rVV10 run on ordered TlI0.5Cl0.5 [No. 38], biaxially strained by -1% in the (001) plane finished: unit-cell parameter a = 4.990 angstrom, b-axis lattice constant = 4.494 angstrom, cell length c = 12.58 angstrom, volumetric mass density = 6.724 g/cm^3, mean distance to the closest neighbouring atom = 3.169 angstrom, minimum distance from Tl to its nearest neighbors = 3.042 angstrom
DFT-r2SCAN run on Bi6La3SbAs2 [No. 12], biaxially strained by +0.5% in the (010) plane finished: unit-cell parameter a = 12.65 angstrom, b-axis lattice constant = 6.600 angstrom, cell length c = 8.534 angstrom, volumetric mass density = 9.136 g/cm^3, mean distance to the closest neighbouring atom = 3.252 angstrom, minimum distance from As to its nearest neighbors = 3.182 angstrom
DFT-r2SCAN run on rock-salt TiC [Fm-3m] finished: unit-cell parameter a = 4.328 angstrom, volumetric mass density = 4.907 g/cm^3, mean distance to the closest neighbouring atom = 2.164 angstrom, minimum distance from C to its nearest neighbors = 2.164 angstrom, longest C bond length in the first coordination shell = 2.164 angstrom [observed: a = 4.33 Å, density 4.93 g/cm³ (face-centred cubic, 298 K)]
DFT-r2SCAN run on GaIn2Te2Se [No. 164], biaxially strained by +1.5% in the (11-20) plane finished: unit-cell parameter a = 4.268 angstrom, cell length c = 10.53 angstrom, volumetric mass density = 6.429 g/cm^3, mean distance to the closest neighbouring atom = 2.971 angstrom, minimum distance from In to its nearest neighbors = 2.957 angstrom, longest In bond length in the first coordination shell = 3.072 angstrom